When orthorhombic Cs4TiSiAs4 in I222, no. 23 (temperature: 300) is calculated with Boltzmann equation in PET-OMat, on a structure that the potential relaxed and DFT didn't, the relative coherence contribution to the lattice thermal conductivity at 300 K (BTE, machine-learned potential) is 12.91 %, the relative weight of the four-phonon channel in the scattering of phonons that carry heat, from MLIP-based Boltzmann transport at 300 K is 13.5 %, the cutoff MFP giving half of the total lattice thermal conductivity at 300 K by the BTE with a machine-learned force field is 8.3 nm, the phonon thermal conductivity along a at 300 K from the BTE with MLIP force constants is 0.34 W m-1 K-1, the lattice contribution to the thermal conductivity along b at 300 K (Boltzmann transport, ML interatomic potential) is 0.25 W m-1 K-1 and the c-axis κ_lat at 300 K from Boltzmann transport with a machine-learned force field is 1.33 W m-1 K-1.
When orthorhombic PtGe2O5 in Pnma, no. 62 (temperature: 300) is calculated with Boltzmann equation in PET-MAD, on a structure that the potential relaxed and DFT didn't, the relative coherence contribution to the lattice thermal conductivity at 300 K (BTE, machine-learned potential) is 4.70 %, the relative weight of the four-phonon channel in the scattering of phonons that carry heat, from MLIP-based Boltzmann transport at 300 K is 27.7 %, the cutoff MFP giving half of the total lattice thermal conductivity at 300 K by the BTE with a machine-learned force field is 12.7 nm, the phonon thermal conductivity along a at 300 K from the BTE with MLIP force constants is 1.59 W m-1 K-1, the lattice contribution to the thermal conductivity along b at 300 K (Boltzmann transport, ML interatomic potential) is 10.88 W m-1 K-1 and the c-axis κ_lat at 300 K from Boltzmann transport with a machine-learned force field is 3.37 W m-1 K-1.
When orthorhombic RbBaCuO2 in Cmce, no. 64 (temperature: 300) is calculated with Boltzmann equation in PET-MAD, on a structure that the potential relaxed and DFT didn't, the relative coherence contribution to the lattice thermal conductivity at 300 K (BTE, machine-learned potential) is 14.49 %, the relative weight of the four-phonon channel in the scattering of phonons that carry heat, from MLIP-based Boltzmann transport at 300 K is 16.5 %, the cutoff MFP giving half of the total lattice thermal conductivity at 300 K by the BTE with a machine-learned force field is 18.2 nm, the phonon thermal conductivity along a at 300 K from the BTE with MLIP force constants is 1.98 W m-1 K-1, the lattice contribution to the thermal conductivity along b at 300 K (Boltzmann transport, ML interatomic potential) is 2.01 W m-1 K-1 and the c-axis κ_lat at 300 K from Boltzmann transport with a machine-learned force field is 1.59 W m-1 K-1.
When CuIn4Se6 in P31 (temperature: 300) is calculated with Boltzmann equation in PET-MAD, on a structure that the potential relaxed and DFT didn't, the relative coherence contribution to the lattice thermal conductivity at 300 K (BTE, machine-learned potential) is 17.48 %, the relative weight of the four-phonon channel in the scattering of phonons that carry heat, from MLIP-based Boltzmann transport at 300 K is 9.2 %, the cutoff MFP giving half of the total lattice thermal conductivity at 300 K by the BTE with a machine-learned force field is 78.1 nm, the phonon thermal conductivity along a at 300 K from the BTE with MLIP force constants is 1.00 W m-1 K-1, the lattice contribution to the thermal conductivity along b at 300 K (Boltzmann transport, ML interatomic potential) is 1.00 W m-1 K-1 and the c-axis κ_lat at 300 K from Boltzmann transport with a machine-learned force field is 1.19 W m-1 K-1.
We ran Boltzmann equation in PET-MAD, on a structure that the potential relaxed and DFT didn't on orthorhombic SiPS in Pnma, no. 62 (temperature: 300) and found that its relative coherence contribution to the lattice thermal conductivity at 300 K (BTE, machine-learned potential) is 0.75 %, its relative weight of the four-phonon channel in the scattering of phonons that carry heat, from MLIP-based Boltzmann transport at 300 K is 7.3 %, its cutoff MFP giving half of the total lattice thermal conductivity at 300 K by the BTE with a machine-learned force field is 55.0 nm, its phonon thermal conductivity along a at 300 K from the BTE with MLIP force constants is 5.75 W m-1 K-1, its lattice contribution to the thermal conductivity along b at 300 K (Boltzmann transport, ML interatomic potential) is 44.55 W m-1 K-1 and its c-axis κ_lat at 300 K from Boltzmann transport with a machine-learned force field is 8.28 W m-1 K-1.
When rhombohedral MgZn3O4 in R3m, no. 160 (temperature: 300, grain: 20) is calculated with Boltzmann equation in PET-MAD, on a structure that the potential relaxed and DFT didn't, the relative coherence contribution to the lattice thermal conductivity at 300 K (BTE, machine-learned potential) is 0.94 %, the relative weight of the four-phonon channel in the scattering of phonons that carry heat, from MLIP-based Boltzmann transport at 300 K is 9.5 %, the cutoff MFP giving half of the total lattice thermal conductivity at 300 K by the BTE with a machine-learned force field is 85.1 nm, the phonon thermal conductivity along a at 300 K from the BTE with MLIP force constants is 41.96 W m-1 K-1, the lattice contribution to the thermal conductivity along b at 300 K (Boltzmann transport, ML interatomic potential) is 41.96 W m-1 K-1 and the c-axis κ_lat at 300 K from Boltzmann transport with a machine-learned force field is 24.77 W m-1 K-1.
We ran Boltzmann equation in PET-OMat, on a structure that the potential relaxed and DFT didn't on tetragonal TlPb2Ni2V3O12 in I41/acd, no. 142 (temperature: 300) and found that its relative coherence contribution to the lattice thermal conductivity at 300 K (BTE, machine-learned potential) is 52.00 %, its relative weight of the four-phonon channel in the scattering of phonons that carry heat, from MLIP-based Boltzmann transport at 300 K is 12.0 %, its cutoff MFP giving half of the total lattice thermal conductivity at 300 K by the BTE with a machine-learned force field is 6.9 nm, its phonon thermal conductivity along a at 300 K from the BTE with MLIP force constants is 1.02 W m-1 K-1, its lattice contribution to the thermal conductivity along b at 300 K (Boltzmann transport, ML interatomic potential) is 1.02 W m-1 K-1 and its c-axis κ_lat at 300 K from Boltzmann transport with a machine-learned force field is 0.74 W m-1 K-1.
We ran Boltzmann equation in PET-MAD, on a structure that the potential relaxed and DFT didn't on orthorhombic YWN3 in Pbcn, no. 60 (temperature: 300) and found that its relative coherence contribution to the lattice thermal conductivity at 300 K (BTE, machine-learned potential) is 6.64 %, its relative weight of the four-phonon channel in the scattering of phonons that carry heat, from MLIP-based Boltzmann transport at 300 K is 5.9 %, its cutoff MFP giving half of the total lattice thermal conductivity at 300 K by the BTE with a machine-learned force field is 39.0 nm, its phonon thermal conductivity along a at 300 K from the BTE with MLIP force constants is 3.74 W m-1 K-1, its lattice contribution to the thermal conductivity along b at 300 K (Boltzmann transport, ML interatomic potential) is 3.30 W m-1 K-1 and its c-axis κ_lat at 300 K from Boltzmann transport with a machine-learned force field is 7.59 W m-1 K-1.
When cubic Fe4B6O13 in I-43m, no. 217 (temperature: 300, grain: 20) is calculated with Boltzmann equation in PET-OMat, on a structure that the potential relaxed and DFT didn't, the relative coherence contribution to the lattice thermal conductivity at 300 K (BTE, machine-learned potential) is 2.72 %, the relative weight of the four-phonon channel in the scattering of phonons that carry heat, from MLIP-based Boltzmann transport at 300 K is 4.1 %, the cutoff MFP giving half of the total lattice thermal conductivity at 300 K by the BTE with a machine-learned force field is 100.8 nm, the phonon thermal conductivity along a at 300 K from the BTE with MLIP force constants is 17.10 W m-1 K-1, the lattice contribution to the thermal conductivity along b at 300 K (Boltzmann transport, ML interatomic potential) is 17.10 W m-1 K-1 and the c-axis κ_lat at 300 K from Boltzmann transport with a machine-learned force field is 17.10 W m-1 K-1.
We ran Boltzmann equation in PET-MAD, on a structure that the potential relaxed and DFT didn't on monoclinic NaAgCu2O4 in C2/m, no. 12 (temperature: 300) and found that its relative coherence contribution to the lattice thermal conductivity at 300 K (BTE, machine-learned potential) is 3.00 %, its relative weight of the four-phonon channel in the scattering of phonons that carry heat, from MLIP-based Boltzmann transport at 300 K is 14.0 %, its cutoff MFP giving half of the total lattice thermal conductivity at 300 K by the BTE with a machine-learned force field is 13.6 nm, its phonon thermal conductivity along a at 300 K from the BTE with MLIP force constants is 2.54 W m-1 K-1, its lattice contribution to the thermal conductivity along b at 300 K (Boltzmann transport, ML interatomic potential) is 25.81 W m-1 K-1 and its c-axis κ_lat at 300 K from Boltzmann transport with a machine-learned force field is 2.81 W m-1 K-1.
We ran Boltzmann equation in PET-MAD, on a structure that the potential relaxed and DFT didn't on FePtSb6 in C2/m (temperature: 300, grain: 50) and found that its relative coherence contribution to the lattice thermal conductivity at 300 K (BTE, machine-learned potential) is 1.04 %, its relative weight of the four-phonon channel in the scattering of phonons that carry heat, from MLIP-based Boltzmann transport at 300 K is 3.8 %, its cutoff MFP giving half of the total lattice thermal conductivity at 300 K by the BTE with a machine-learned force field is 160.4 nm, its phonon thermal conductivity along a at 300 K from the BTE with MLIP force constants is 8.13 W m-1 K-1, its lattice contribution to the thermal conductivity along b at 300 K (Boltzmann transport, ML interatomic potential) is 7.97 W m-1 K-1 and its c-axis κ_lat at 300 K from Boltzmann transport with a machine-learned force field is 8.29 W m-1 K-1.
When triclinic Cu2MoO4 in P-1, no. 2 (temperature: 300) is calculated with Boltzmann equation in PET-MAD, on a structure that the potential relaxed and DFT didn't, the relative coherence contribution to the lattice thermal conductivity at 300 K (BTE, machine-learned potential) is 52.00 %, the relative weight of the four-phonon channel in the scattering of phonons that carry heat, from MLIP-based Boltzmann transport at 300 K is 15.0 %, the cutoff MFP giving half of the total lattice thermal conductivity at 300 K by the BTE with a machine-learned force field is 2.9 nm, the phonon thermal conductivity along a at 300 K from the BTE with MLIP force constants is 1.16 W m-1 K-1, the lattice contribution to the thermal conductivity along b at 300 K (Boltzmann transport, ML interatomic potential) is 0.72 W m-1 K-1 and the c-axis κ_lat at 300 K from Boltzmann transport with a machine-learned force field is 0.94 W m-1 K-1.
When rhombohedral MgAlSbTe in R3m, no. 160 (temperature: 300) is calculated with Boltzmann equation in PET-MAD, on a structure that the potential relaxed and DFT didn't, the relative coherence contribution to the lattice thermal conductivity at 300 K (BTE, machine-learned potential) is 0.48 %, the relative weight of the four-phonon channel in the scattering of phonons that carry heat, from MLIP-based Boltzmann transport at 300 K is 20.5 %, the cutoff MFP giving half of the total lattice thermal conductivity at 300 K by the BTE with a machine-learned force field is 110.2 nm, the phonon thermal conductivity along a at 300 K from the BTE with MLIP force constants is 20.75 W m-1 K-1, the lattice contribution to the thermal conductivity along b at 300 K (Boltzmann transport, ML interatomic potential) is 20.75 W m-1 K-1 and the c-axis κ_lat at 300 K from Boltzmann transport with a machine-learned force field is 14.38 W m-1 K-1.
We ran Boltzmann equation in PET-MAD, on a structure that the potential relaxed and DFT didn't on hexagonal CuIrO2 in P63/mmc, no. 194 (temperature: 300, grain: 50) and found that its relative coherence contribution to the lattice thermal conductivity at 300 K (BTE, machine-learned potential) is 0.89 %, its relative weight of the four-phonon channel in the scattering of phonons that carry heat, from MLIP-based Boltzmann transport at 300 K is 15.0 %, its cutoff MFP giving half of the total lattice thermal conductivity at 300 K by the BTE with a machine-learned force field is 46.6 nm, its phonon thermal conductivity along a at 300 K from the BTE with MLIP force constants is 24.41 W m-1 K-1, its lattice contribution to the thermal conductivity along b at 300 K (Boltzmann transport, ML interatomic potential) is 24.41 W m-1 K-1 and its c-axis κ_lat at 300 K from Boltzmann transport with a machine-learned force field is 19.40 W m-1 K-1.
We ran Boltzmann equation in PET-OMat, on a structure that the potential relaxed and DFT didn't on triclinic Ba2CuTeO6 in P-1, no. 2 (temperature: 300) and found that its relative coherence contribution to the lattice thermal conductivity at 300 K (BTE, machine-learned potential) is 34.19 %, its relative weight of the four-phonon channel in the scattering of phonons that carry heat, from MLIP-based Boltzmann transport at 300 K is 20.0 %, its cutoff MFP giving half of the total lattice thermal conductivity at 300 K by the BTE with a machine-learned force field is 6.1 nm, its phonon thermal conductivity along a at 300 K from the BTE with MLIP force constants is 0.87 W m-1 K-1, its lattice contribution to the thermal conductivity along b at 300 K (Boltzmann transport, ML interatomic potential) is 0.96 W m-1 K-1 and its c-axis κ_lat at 300 K from Boltzmann transport with a machine-learned force field is 1.04 W m-1 K-1.
We ran Boltzmann equation in PET-MAD, on a structure that the potential relaxed and DFT didn't on CuSc2PS2 in R3m (temperature: 300) and found that its relative coherence contribution to the lattice thermal conductivity at 300 K (BTE, machine-learned potential) is 5.35 %, its relative weight of the four-phonon channel in the scattering of phonons that carry heat, from MLIP-based Boltzmann transport at 300 K is 9.9 %, its cutoff MFP giving half of the total lattice thermal conductivity at 300 K by the BTE with a machine-learned force field is 45.4 nm, its phonon thermal conductivity along a at 300 K from the BTE with MLIP force constants is 4.11 W m-1 K-1, its lattice contribution to the thermal conductivity along b at 300 K (Boltzmann transport, ML interatomic potential) is 4.11 W m-1 K-1 and its c-axis κ_lat at 300 K from Boltzmann transport with a machine-learned force field is 3.34 W m-1 K-1.
When CuBe2AlSe4 in I-42m (temperature: 300, grain: 20) is calculated with Boltzmann equation in PET-MAD, on a structure that the potential relaxed and DFT didn't, the relative coherence contribution to the lattice thermal conductivity at 300 K (BTE, machine-learned potential) is 0.74 %, the relative weight of the four-phonon channel in the scattering of phonons that carry heat, from MLIP-based Boltzmann transport at 300 K is 12.1 %, the cutoff MFP giving half of the total lattice thermal conductivity at 300 K by the BTE with a machine-learned force field is 178.8 nm, the phonon thermal conductivity along a at 300 K from the BTE with MLIP force constants is 12.64 W m-1 K-1, the lattice contribution to the thermal conductivity along b at 300 K (Boltzmann transport, ML interatomic potential) is 12.64 W m-1 K-1 and the c-axis κ_lat at 300 K from Boltzmann transport with a machine-learned force field is 11.52 W m-1 K-1.
When CuHgO2 in I41/a (temperature: 300) is calculated with Boltzmann equation in PET-OMat, on a structure that the potential relaxed and DFT didn't, the relative coherence contribution to the lattice thermal conductivity at 300 K (BTE, machine-learned potential) is 6.42 %, the relative weight of the four-phonon channel in the scattering of phonons that carry heat, from MLIP-based Boltzmann transport at 300 K is 8.8 %, the cutoff MFP giving half of the total lattice thermal conductivity at 300 K by the BTE with a machine-learned force field is 20.5 nm, the phonon thermal conductivity along a at 300 K from the BTE with MLIP force constants is 4.28 W m-1 K-1, the lattice contribution to the thermal conductivity along b at 300 K (Boltzmann transport, ML interatomic potential) is 4.28 W m-1 K-1 and the c-axis κ_lat at 300 K from Boltzmann transport with a machine-learned force field is 3.46 W m-1 K-1.
We ran Boltzmann equation in PET-MAD, on a structure that the potential relaxed and DFT didn't on orthorhombic Ba2HgTe3 in Pnma, no. 62 (temperature: 300) and found that its relative coherence contribution to the lattice thermal conductivity at 300 K (BTE, machine-learned potential) is 23.07 %, its relative weight of the four-phonon channel in the scattering of phonons that carry heat, from MLIP-based Boltzmann transport at 300 K is 10.6 %, its cutoff MFP giving half of the total lattice thermal conductivity at 300 K by the BTE with a machine-learned force field is 12.0 nm, its phonon thermal conductivity along a at 300 K from the BTE with MLIP force constants is 0.55 W m-1 K-1, its lattice contribution to the thermal conductivity along b at 300 K (Boltzmann transport, ML interatomic potential) is 0.69 W m-1 K-1 and its c-axis κ_lat at 300 K from Boltzmann transport with a machine-learned force field is 0.43 W m-1 K-1.
We ran Boltzmann equation in PET-MAD, on a structure that the potential relaxed and DFT didn't on monoclinic Zn2Zr2B2TeO12 in C2, no. 5 (temperature: 300) and found that its relative coherence contribution to the lattice thermal conductivity at 300 K (BTE, machine-learned potential) is 10.69 %, its relative weight of the four-phonon channel in the scattering of phonons that carry heat, from MLIP-based Boltzmann transport at 300 K is 5.9 %, its cutoff MFP giving half of the total lattice thermal conductivity at 300 K by the BTE with a machine-learned force field is 26.6 nm, its phonon thermal conductivity along a at 300 K from the BTE with MLIP force constants is 4.31 W m-1 K-1, its lattice contribution to the thermal conductivity along b at 300 K (Boltzmann transport, ML interatomic potential) is 4.17 W m-1 K-1 and its c-axis κ_lat at 300 K from Boltzmann transport with a machine-learned force field is 4.00 W m-1 K-1.
When cubic SrLaAlGeO6 in F-43m, no. 216 (temperature: 300) is calculated with Boltzmann equation in PET-MAD, on a structure that the potential relaxed and DFT didn't, the relative coherence contribution to the lattice thermal conductivity at 300 K (BTE, machine-learned potential) is 8.15 %, the relative weight of the four-phonon channel in the scattering of phonons that carry heat, from MLIP-based Boltzmann transport at 300 K is 13.1 %, the cutoff MFP giving half of the total lattice thermal conductivity at 300 K by the BTE with a machine-learned force field is 6.3 nm, the phonon thermal conductivity along a at 300 K from the BTE with MLIP force constants is 7.44 W m-1 K-1, the lattice contribution to the thermal conductivity along b at 300 K (Boltzmann transport, ML interatomic potential) is 7.44 W m-1 K-1 and the c-axis κ_lat at 300 K from Boltzmann transport with a machine-learned force field is 7.44 W m-1 K-1.
When orthorhombic ZrSnO4 in Cmmm, no. 65 (temperature: 300) is calculated with Boltzmann equation in PET-MAD, on a structure that the potential relaxed and DFT didn't, the relative coherence contribution to the lattice thermal conductivity at 300 K (BTE, machine-learned potential) is 1.05 %, the relative weight of the four-phonon channel in the scattering of phonons that carry heat, from MLIP-based Boltzmann transport at 300 K is 3.9 %, the cutoff MFP giving half of the total lattice thermal conductivity at 300 K by the BTE with a machine-learned force field is 53.4 nm, the phonon thermal conductivity along a at 300 K from the BTE with MLIP force constants is 23.19 W m-1 K-1, the lattice contribution to the thermal conductivity along b at 300 K (Boltzmann transport, ML interatomic potential) is 25.09 W m-1 K-1 and the c-axis κ_lat at 300 K from Boltzmann transport with a machine-learned force field is 39.81 W m-1 K-1.
We ran Boltzmann equation in PET-MAD, on a structure that the potential relaxed and DFT didn't on monoclinic yttrium molybdate (Y2Mo3O12) in C2/c, no. 15 (temperature: 300) and found that its relative coherence contribution to the lattice thermal conductivity at 300 K (BTE, machine-learned potential) is 41.00 %, its relative weight of the four-phonon channel in the scattering of phonons that carry heat, from MLIP-based Boltzmann transport at 300 K is 9.0 %, its cutoff MFP giving half of the total lattice thermal conductivity at 300 K by the BTE with a machine-learned force field is 3.0 nm, its phonon thermal conductivity along a at 300 K from the BTE with MLIP force constants is 1.34 W m-1 K-1, its lattice contribution to the thermal conductivity along b at 300 K (Boltzmann transport, ML interatomic potential) is 1.34 W m-1 K-1 and its c-axis κ_lat at 300 K from Boltzmann transport with a machine-learned force field is 1.29 W m-1 K-1.
When orthorhombic Ba5In2Se8 in Cmcm, no. 63 (temperature: 300) is calculated with Boltzmann equation in PET-MAD, on a structure that the potential relaxed and DFT didn't, the relative coherence contribution to the lattice thermal conductivity at 300 K (BTE, machine-learned potential) is 23.20 %, the relative weight of the four-phonon channel in the scattering of phonons that carry heat, from MLIP-based Boltzmann transport at 300 K is 8.5 %, the cutoff MFP giving half of the total lattice thermal conductivity at 300 K by the BTE with a machine-learned force field is 22.0 nm, the phonon thermal conductivity along a at 300 K from the BTE with MLIP force constants is 0.60 W m-1 K-1, the lattice contribution to the thermal conductivity along b at 300 K (Boltzmann transport, ML interatomic potential) is 1.06 W m-1 K-1 and the c-axis κ_lat at 300 K from Boltzmann transport with a machine-learned force field is 0.78 W m-1 K-1.
When CdInPS in P3m1 (temperature: 300) is calculated with Boltzmann equation in PET-MAD, on a structure that the potential relaxed and DFT didn't, the relative coherence contribution to the lattice thermal conductivity at 300 K (BTE, machine-learned potential) is 0.13 %, the relative weight of the four-phonon channel in the scattering of phonons that carry heat, from MLIP-based Boltzmann transport at 300 K is 24.0 %, the cutoff MFP giving half of the total lattice thermal conductivity at 300 K by the BTE with a machine-learned force field is 224.7 nm, the phonon thermal conductivity along a at 300 K from the BTE with MLIP force constants is 18.12 W m-1 K-1, the lattice contribution to the thermal conductivity along b at 300 K (Boltzmann transport, ML interatomic potential) is 18.12 W m-1 K-1 and the c-axis κ_lat at 300 K from Boltzmann transport with a machine-learned force field is 17.74 W m-1 K-1.
We ran Boltzmann equation in PET-MAD, on a structure that the potential relaxed and DFT didn't on rhombohedral CdGa6Te10 in R32, no. 155 (temperature: 300) and found that its relative coherence contribution to the lattice thermal conductivity at 300 K (BTE, machine-learned potential) is 9.72 %, its relative weight of the four-phonon channel in the scattering of phonons that carry heat, from MLIP-based Boltzmann transport at 300 K is 13.2 %, its cutoff MFP giving half of the total lattice thermal conductivity at 300 K by the BTE with a machine-learned force field is 84.2 nm, its phonon thermal conductivity along a at 300 K from the BTE with MLIP force constants is 0.73 W m-1 K-1, its lattice contribution to the thermal conductivity along b at 300 K (Boltzmann transport, ML interatomic potential) is 0.73 W m-1 K-1 and its c-axis κ_lat at 300 K from Boltzmann transport with a machine-learned force field is 1.12 W m-1 K-1.
When triclinic Na2LiP7 in P-1, no. 2 (temperature: 300) is calculated with Boltzmann equation in PET-MAD, on a structure that the potential relaxed and DFT didn't, the relative coherence contribution to the lattice thermal conductivity at 300 K (BTE, machine-learned potential) is 24.00 %, the relative weight of the four-phonon channel in the scattering of phonons that carry heat, from MLIP-based Boltzmann transport at 300 K is 14.0 %, the cutoff MFP giving half of the total lattice thermal conductivity at 300 K by the BTE with a machine-learned force field is 12.9 nm, the phonon thermal conductivity along a at 300 K from the BTE with MLIP force constants is 0.85 W m-1 K-1, the lattice contribution to the thermal conductivity along b at 300 K (Boltzmann transport, ML interatomic potential) is 0.68 W m-1 K-1 and the c-axis κ_lat at 300 K from Boltzmann transport with a machine-learned force field is 0.51 W m-1 K-1.
When cubic K4GeTe4 in P-43n, no. 218 (temperature: 300) is calculated with Boltzmann equation in PET-MAD, on a structure that the potential relaxed and DFT didn't, the relative coherence contribution to the lattice thermal conductivity at 300 K (BTE, machine-learned potential) is 33.68 %, the relative weight of the four-phonon channel in the scattering of phonons that carry heat, from MLIP-based Boltzmann transport at 300 K is 8.0 %, the cutoff MFP giving half of the total lattice thermal conductivity at 300 K by the BTE with a machine-learned force field is 18.3 nm, the phonon thermal conductivity along a at 300 K from the BTE with MLIP force constants is 0.45 W m-1 K-1, the lattice contribution to the thermal conductivity along b at 300 K (Boltzmann transport, ML interatomic potential) is 0.45 W m-1 K-1 and the c-axis κ_lat at 300 K from Boltzmann transport with a machine-learned force field is 0.45 W m-1 K-1.
We ran Boltzmann equation in PET-MAD, on a structure that the potential relaxed and DFT didn't on rhombohedral Cs2Sb in R-3m, no. 166 (temperature: 300) and found that its relative coherence contribution to the lattice thermal conductivity at 300 K (BTE, machine-learned potential) is 19.00 %, its relative weight of the four-phonon channel in the scattering of phonons that carry heat, from MLIP-based Boltzmann transport at 300 K is 24.0 %, its cutoff MFP giving half of the total lattice thermal conductivity at 300 K by the BTE with a machine-learned force field is 8.3 nm, its phonon thermal conductivity along a at 300 K from the BTE with MLIP force constants is 0.42 W m-1 K-1, its lattice contribution to the thermal conductivity along b at 300 K (Boltzmann transport, ML interatomic potential) is 0.42 W m-1 K-1 and its c-axis κ_lat at 300 K from Boltzmann transport with a machine-learned force field is 0.45 W m-1 K-1.
We ran Boltzmann equation in PET-OMat, on a structure that the potential relaxed and DFT didn't on monoclinic RbNi3O6 in C2/m, no. 12 (temperature: 300) and found that its relative coherence contribution to the lattice thermal conductivity at 300 K (BTE, machine-learned potential) is 6.06 %, its relative weight of the four-phonon channel in the scattering of phonons that carry heat, from MLIP-based Boltzmann transport at 300 K is 5.7 %, its cutoff MFP giving half of the total lattice thermal conductivity at 300 K by the BTE with a machine-learned force field is 9.1 nm, its phonon thermal conductivity along a at 300 K from the BTE with MLIP force constants is 7.95 W m-1 K-1, its lattice contribution to the thermal conductivity along b at 300 K (Boltzmann transport, ML interatomic potential) is 9.42 W m-1 K-1 and its c-axis κ_lat at 300 K from Boltzmann transport with a machine-learned force field is 1.45 W m-1 K-1.
When cubic lithium cobalt dioxide (LiCoO2) in Fd-3m, no. 227 (temperature: 300) is calculated with Boltzmann equation in PET-MAD, on a structure that the potential relaxed and DFT didn't, the relative coherence contribution to the lattice thermal conductivity at 300 K (BTE, machine-learned potential) is 3.57 %, the relative weight of the four-phonon channel in the scattering of phonons that carry heat, from MLIP-based Boltzmann transport at 300 K is 5.4 %, the cutoff MFP giving half of the total lattice thermal conductivity at 300 K by the BTE with a machine-learned force field is 58.4 nm, the phonon thermal conductivity along a at 300 K from the BTE with MLIP force constants is 14.51 W m-1 K-1, the lattice contribution to the thermal conductivity along b at 300 K (Boltzmann transport, ML interatomic potential) is 14.51 W m-1 K-1 and the c-axis κ_lat at 300 K from Boltzmann transport with a machine-learned force field is 14.51 W m-1 K-1. In experiments on LiCoO2 (R-3m), the thermal conductivity is 4 W/(m K) (polycrystal, 280 K, steady-state).
We ran Boltzmann equation in PET-OMat, on a structure that the potential relaxed and DFT didn't on MgHf2VO6 in R3 (temperature: 300) and found that its relative coherence contribution to the lattice thermal conductivity at 300 K (BTE, machine-learned potential) is 2.00 %, its relative weight of the four-phonon channel in the scattering of phonons that carry heat, from MLIP-based Boltzmann transport at 300 K is 3.0 %, its cutoff MFP giving half of the total lattice thermal conductivity at 300 K by the BTE with a machine-learned force field is 78.0 nm, its phonon thermal conductivity along a at 300 K from the BTE with MLIP force constants is 9.88 W m-1 K-1, its lattice contribution to the thermal conductivity along b at 300 K (Boltzmann transport, ML interatomic potential) is 9.88 W m-1 K-1 and its c-axis κ_lat at 300 K from Boltzmann transport with a machine-learned force field is 11.13 W m-1 K-1.